DFT results

| crystal | space group | case | observed | theory | remark | result |
|---|---|---|---|---|---|---|
| W2MoN3 | P-6m2 | - | - | DFT (r2SCAN) | - | mean density of states in a window of roughly ±0.4 eV centred on EF 0.509 states/eV per atom |
| tetragonal KMnSb | P4/nmm, tetragonal | - | a = 4.648 Å (295 K, neutron powder diffraction) | DFT-PBEsol | not the ground state | unit-cell parameter a 4.533 Å; unit-cell parameter c 8.143 Å; crystallographic density Dx 4.284 g/cm3; nearest-neighbor distance averaged over all atoms 2.963 Å; shortest interatomic distance d_min 2.707 Å |
| K2IrBr6 | Fm-3m | - | - | r2SCAN+SOC | doubtful: it includes the strain energy of another functional's geometry | E_form -1.23 eV per atom |
| trigonal Pt2PdTe6 | P-31m, trigonal | (10-10) slab, 12.1 Å film | - | r2SCAN+SOC | - | mean density of states in a window of roughly ±0.2 eV centred on EF 0.458 states/eV per atom |
| tetragonal V2Te | P4/nmm, tetragonal | S_Te center, 1 in 8 | - | HSE12 | - | mean density of states in a window of roughly ±0.4 eV centred on EF 0.452 states/eV per atom |
| triclinic Rh2Pd13 | P-1, triclinic | (100) slab, 9.0 Å film | - | DFT (r2SCAN) | - | surface energy 1.90 J/m^2 |
| PuIr2 | Fd-3m | Ta substituting for Pu, 1 in 8 | - | DFT-PBEsol | - | unit-cell parameter a 7.446 Å; average of the 16 shortest interatomic distances from the doping site 3.083 Å; per-atom volume change ΔV/V0 -1.267 % |
| NiO2 | - | Cl substituting for O in a sheet, 1 in 24 | - | r2SCAN+rVV10 | doubtful: differences from other cells or methods may come from unequal k-meshes, smearings or other settings | highest spin moment of any atom 0.293 Bohr magnetons |